Task: estimate the PET-OMat-S (machine-learned potential) result for Co3 Fe2 Ga1 in P4/mmm, #123 ((100) biaxial strain, ε = +3%).
Answer: volume per atom 12.0 A^3/atom

Task: estimate the LDA result for Nb2W2SSe7 in P3m1 (at 4 GPa).
Answer: volume per atom 18.6 A^3/atom

Task: estimate the PBE result for C1 Fe1 O2 Sr1 in P4/mmm, #123 (+1.5% uniaxial strain parallel to [001]).
Answer: volume per atom 12.1 A^3/atom

When Pd (Fm-3m) is measured, the volume is 14.71 Å³/atom (diffraction).
Q: What does vdW-DF2 give for Pd in I4/mmm?
A: The volume per atom is 17.3 A^3/atom.

Q: What does PBE give for Ba1 H6 Pb1 in R-3m, #166?
A: The volume per atom is 14.1 A^3/atom.

Task: estimate the CHGNet 0.3.0 (machine-learned potential) result for Co1 Fe3 Ni2 in Pmmm, #47.
Answer: volume per atom 11.2 A^3/atom

Q: What does MACE-MPA-0 (machine-learned potential) give for La1 Y1 in P-6m2, #187?
A: The volume per atom is 35.2 A^3/atom.

Experimentally, Sc3BIn (Pm-3m) has a volume of 18.96 Å³/atom (diffraction).
Task: estimate the r²SCAN result for antiperovskite Sc<sub>3</sub>BIn.
Answer: volume per atom 20.6 A^3/atom

Task: estimate the LDA+U result for BaSrTi2O6 in P4/mmm.
Answer: volume per atom 12.1 A^3/atom

Task: estimate the rev-vdW-DF2 result for Al3 Ga1 S4 in I-42m, #121.
Answer: volume per atom 21.1 A^3/atom

Task: estimate the PBE result for In2 N5 Sc3 in C2/m, #12 (-0.5% uniaxial strain parallel to [001]).
Answer: volume per atom 12.2 A^3/atom

Q: What does MACE-MPA-0 (machine-learned potential) give for Gd1 Nb1 O4 in I4<sub>1</sub>/amd, #141?
A: The volume per atom is 15.6 A^3/atom.

Q: What does LDA give for C1 Hf1 N2 Nb2 in P3m1, #156 ((0001) biaxial strain, ε = +1.5%)?
A: The volume per atom is 11.0 A^3/atom.

Q: What does SCAN give for B1 Ga1 P2 in P3m1, #156?
A: The volume per atom is 15.9 A^3/atom.

Q: What does PBEsol give for Ba1 Mn2 O6 Sr1 in P-6m2, #187?
A: The volume per atom is 12.9 A^3/atom.

Task: estimate the PET-MAD-S 1.6 (machine-learned potential) result for Al2 As1 B4 P5 in Pmm2, #25.
Answer: volume per atom 14.6 A^3/atom

Q: What does PBE give for Cd2 Mg1 Te4 Zn1 in Cm, #8 ((001) biaxial strain, ε = -1%)?
A: The volume per atom is 33.8 A^3/atom.

Q: What does rev-vdW-DF2 give for WSnSe4 in P-6m2 (+2.4% biaxial strain in the (0001) plane)?
A: The volume per atom is 23.6 A^3/atom.

Q: What does PBE+U+D3 give for NaCu3OS in R3m?
A: The volume per atom is 18.2 A^3/atom.

Q: What does Tersoff (force field) give for Ge1 Si7 in Amm2, #38 ((100) biaxial strain, ε = +1%)?
A: The volume per atom is 20.6 A^3/atom.

Experiment gives unstrained Si3N4 (P31c) a volume of 10.49 Å³/atom (diffraction).
Q: What does PET-MAD-S 1.6+D3(BJ) (machine-learned potential) give for alpha-Si3N4 in P31c (+0.8% biaxial strain in the (0001) plane)?
A: The volume per atom is 10.5 A^3/atom.

Task: estimate the rigid-ion Morse (force field) result for O8 Si3 Sn1 in C2, #5.
Answer: volume per atom 14.8 A^3/atom

Task: estimate the PET-MAD-S 1.6 (machine-learned potential) result for Cd4 S3 Se1 in P3m1, #156.
Answer: volume per atom 26.2 A^3/atom

Task: estimate the PBEsol result for Al1 Ga1 Sb2 in P-4m2, #115.
Answer: volume per atom 28.9 A^3/atom

Q: What does PET-OMat-S (machine-learned potential) give for Ag1 In1 Se1 in Pmmm, #47 (at 15 GPa)?
A: The volume per atom is 22.4 A^3/atom.

In the lab, CuInTe2 (I-42d) shows a volume of 29.33 Å³/atom (diffraction).
Task: estimate the PET-MAD-S 1.6 (machine-learned potential) result for CuAu-ordered CuInTe<sub>2</sub>.
Answer: volume per atom 30.3 A^3/atom

Task: estimate the optB88-vdW result for Sn5C3 in Cm.
Answer: volume per atom 21.6 A^3/atom

Task: estimate the PBE+D3(BJ) result for Mo1 Re1 S3 Se1 in P3m1, #156.
Answer: volume per atom 17.5 A^3/atom

Task: estimate the PET-OMat-S (machine-learned potential) result for Cd4 Mn1 S5 in R3m, #160 ((0001) biaxial strain, ε = -3%).
Answer: volume per atom 24.4 A^3/atom

Q: What does r²SCAN give for Cd1 Cu1 In1 O3 in P3m1, #156 (at 15 GPa)?
A: The volume per atom is 11.2 A^3/atom.

Experimentally, Tl2CdGeTe4 (I-42m) has a volume of 31.08 Å³/atom (175 K, diffraction).
Task: estimate the PBE result for Tl2CdGeTe4 in I-42m.
Answer: volume per atom 33.5 A^3/atom

When BiFeO3 (R3c) is measured, the volume is 12.48 Å³/atom (diffraction).
Q: What does PET-OMat-S (machine-learned potential) give for R-phase BiFeO<sub>3</sub>?
A: The volume per atom is 12.9 A^3/atom.